First-principles data

At the DFT (PBEsol) level, a neutral I vacancy defect (VI) in tetragonal Cs$_2$ZrBr$_5$I [I4mm, no. 107] (36-atom cell, chemical potentials of the pure elements) shows a defect formation enthalpy ΔH$_f$ of 2.42 eV.
According to AM05, a neutral Ba interstitial in BaSrPt8B2 [P6/mmm] (36-atom cell) (remark: doubtful: a label or description may not fit the structure that was computed) has a near-Fermi-level density of states (DOS, window half-width ≈ 0.4 eV) of 0.467 states/eV per atom.
According to hybrid DFT (HSE06), orthorhombic In$_2$Al$_2$GaAs$_4$Sb [Imm2, no. 44] has a heat of formation of -0.43 eV atom⁻¹.
At the vdW-DF-cx level, the (100) orthorhombic Zn$_2$NBr surface [Pna2$_1$, no. 33] (t$_{film}$ = 15.5 Å) shows an ionisation energy of 5.60 eV.
According to DFT (PBEsol), orthorhombic CsUAuSe$_3$ [Cmcm, no. 63] has a net spin moment of 0.33 μB per atom.
At the DFT (r2SCAN) level, a neutral Pd vacancy (next to 11 Au and 1 Pd) in Pd3Au13 [Amm2] (32-atom cell) shows a mean outward displacement of first-shell atoms from the defect site of -0.036 Å and a max. displacement of host atoms of 0.067 Å.
At the r2SCAN+D4 level, the (110) surface of Na5Cl4Br [C2/m] (7.6 Å film) shows an ionisation energy of 6.65 eV.
According to DFT (PBEsol), orthorhombic Mg$_5$S$_3$Te$_2$ [Immm, no. 71] has a Debye temperature from elastic constants of 399.6 K.
According to r2SCAN+SOC, trigonal NaTl$_2$CrCl$_6$ [P$\bar{3}$m1, no. 164] has a net spin moment of 0.30 μB per atom.
At the DFT (PBEsol) level, the (10$\bar{1}$0) hexagonal Zr$_3$Rh$_2$PdAl$_3$ surface [P$\bar{6}$2m, no. 189] (t$_{film}$ = 18.5 Å) shows a vacuum work function of 3.96 eV.
According to hybrid DFT (HSE06), the (110) orthorhombic Mg$_4$Sn$_3$ surface [Immm, no. 71] (t$_{film}$ = 7.9 Å) has a vacuum work function of 3.84 eV.
At the r2SCAN+SOC level, neutral C at an interstitial site ($\mathrm{C_{i}}$) in hexagonal Hf$_5$Ge$_3$N [P6$_3$/mcm, no. 193] (36 atoms per supercell) shows a near-Fermi-level density of states (DOS, window half-width ≈ 0.4 eV) of 0.354 states/eV per atom.
At the DFT-LDA level, the (110) tetragonal Ti$_3$Cu surface [P4/mmm, no. 123] (t$_{film}$ = 6.1 Å) shows a vacuum work function of 3.92 eV.
According to DFT-LDA, the (110) surface of MoCoSi [F-43m] (5.8 Å film) has a theoretical band-gap energy of 0.00 eV.
According to DFT (r2SCAN), a neutral Au vacancy defect (VAu) in cubic Ti$_2$MoAu [Fm$\bar{3}$m, no. 225] (32-atom cell, chemical potentials of the pure elements) has a defect formation enthalpy ΔH$_f$ of 2.57 eV.
According to HSEsol, the (11$\bar{2}$0) rhombohedral SrSnS$_3$ surface [R$\bar{3}$, no. 148] (t$_{film}$ = 10.2 Å) has an ionisation energy of 6.45 eV.
At the DFT-LDA level, hexagonal ScAl$_2$ [P6$_3$/mmc, no. 194] shows a near-Fermi-level density of states (DOS, window half-width ≈ 0.4 eV) of 0.618 states/eV per atom.
According to r2SCAN+D4, a 2D sheet of monoclinic Ag$_2$CdP$_2$S$_6$ [C2/c, no. 15] (1 layer thick) (remark: doubtful: it includes the strain energy of another functional's geometry) has a heat of formation of -0.40 eV atom⁻¹.
At the HSEsol level, the (11-20) surface of In3Ga2PSb4 [R3m] (4.4 Å film) shows a theoretical smallest valence-to-conduction band gap at the same k-point of 1.939 eV.
At the PBEsol+SOC level, the (010) monoclinic MnZnF$_4$ surface [P2$_1$/c, no. 14] (t$_{film}$ = 4.8 Å) (remark: not the ground state) shows a net spin moment of 0.83 μB per atom.
According to DFT (r2SCAN), the (110) tetragonal Hf$_2$TaIr surface [P4/mmm, no. 123] (t$_{film}$ = 4.6 Å) has a near-Fermi-level density of states (DOS, window half-width ≈ 0.2 eV) of 0.762 states/eV per atom.
According to hybrid DFT (HSE06), the (100) tetragonal Y$_2$InSn$_2$ surface [P4/mbm, no. 127] (t$_{film}$ = 11.6 Å) (remark: doubtful) has a near-Fermi-level density of states (DOS, window half-width ≈ 0.2 eV) of 0.354 states/eV per atom.
At the DFT (PBEsol) level, MnCo3 [R-3m] (remark: doubtful) shows a cell volume per atom of 10.2 A^3/atom.
According to DFT (PBEsol), neutral antisite Hg on the Eu sublattice (HgEu) in cubic EuHg [Pm$\bar{3}$m, no. 221] (32 atoms per supercell) (remark: doubtful) has a near-Fermi-level density of states (DOS, window half-width ≈ 0.4 eV) of 2.909 states/eV per atom.
According to DFT (PBEsol), a neutral Fe vacancy defect (VFe) (next to 8 Fe) in rhombohedral Fe$_6$Co [R$\bar{3}$m, no. 166] (28 atoms per supercell) has a near-Fermi-level density of states (DOS, window half-width ≈ 0.4 eV) of 0.892 states/eV per atom, a DOS spin polarization near E$_F$ of 12.31 %, a net spin magnetization integrated over the cell of 61.01 Bohr magnetons and a maximum atom-resolved spin moment of 2.667 Bohr magnetons.
According to DFT (r2SCAN), the (110) tetragonal Ru$_4$FeGa$_5$ surface [P4/mmm, no. 123] (t$_{film}$ = 6.3 Å) has a theoretical band-gap energy of 0.00 eV.
According to DFT-LDA, the (010) orthorhombic MgZr$_3$Pt$_2$PdAl$_2$ surface [Amm2, no. 38] (t$_{film}$ = 18.6 Å) (remark: doubtful: it includes the strain energy of another functional's geometry) has a surface formation energy of 2.27 J/m^2.
At the hybrid DFT (HSE06) level, trigonal HfTi$_7$Al$_2$N$_6$ [P3m1, no. 156] shows a theoretical occupied-unoccupied gap of 0.000 eV.
According to DFT (r2SCAN), the (110) tetragonal Sc$_2$PdAu surface [P4/mmm, no. 123] (t$_{film}$ = 7.0 Å) has a mean nearest-neighbor separation of 2.785 Å, a geometric slab thickness excluding atomic radii of 4.712 Å and a minimum atomic pair distance r$_{min}$ of 2.645 Å.
According to HSE06+D3(BJ), P substituting for Bi (3-fold site) in Bi2TeO5 [Aem2] (1 in 8) has a theoretical maximum bandgap in the neighbourhood of the Fermi energy of 2.444 eV and a theoretical occupied-unoccupied gap of 2.444 eV. Experiment gives undoped Bi2TeO5 (Aem2) a band gap of 3.21 eV.
According to DFT (PBEsol), the (001) orthorhombic YFO surface (t$_{film}$ = 10.3 Å) has a near-Fermi-level density of states (DOS, window half-width ≈ 0.2 eV) of 0.439 states/eV per atom, a DOS spin polarization near E$_F$ of -99.47 % and a maximum atom-resolved spin moment of 3.470 Bohr magnetons.
At the vdW-DF3-opt2 level, the (110) tetragonal Ta$_2$WAl surface [P4/mmm, no. 123] (t$_{film}$ = 4.7 Å) shows a vacuum work function of 5.05 eV.